Compound; Symmetry; Method; V/N [Å³/atom]; observed
RbCoO₂; No. 29; r2SCAN+U; 16.8; -
EuI2; Pnma; r2SCAN+rVV10; 40.6; volume 41.82 Å³/atom (293 K, diffraction)
Y₂Au₂Zn; No. 71; r2SCAN; 22.2; -
NaPF₆; No. 225; r2SCAN0; 14.4; volume 13.79 Å³/atom (diffraction)
MgScBS₄; No. 62; r2SCANh; 19.4; -
PrMg₅Pt₃; No. 38; r2SCAN; 19.9; -
NiCr3O6; R3; r2SCAN+rVV10; 9.4; -
FeCo2Pd; I-4; r2SCAN; 12.3; -
MgMoO₄; No. 216; PBE; 26.6; MgMoO4 (C2/m): volume 13.23 Å³/atom (293 K, diffraction)
Li₇BeB₃N₆; No. 5; r2SCAN+rVV10; 9.2; -
Sr4CaO5; I4/m; HSE06; 16.5; -
RbZnP; No. 194; PBE; 26.9; -
SrBe₂(BO₃)(PO₄); No. 7; r2SCAN; 10.3; -
NiCrO3; R3c; r2SCAN+U+rVV10; 9.4; -
YPd₂Pt; No. 123; r2SCAN; 17.2; -
La₂Ga₂VO₇Br; No. 100; r2SCAN+U; 15.4; -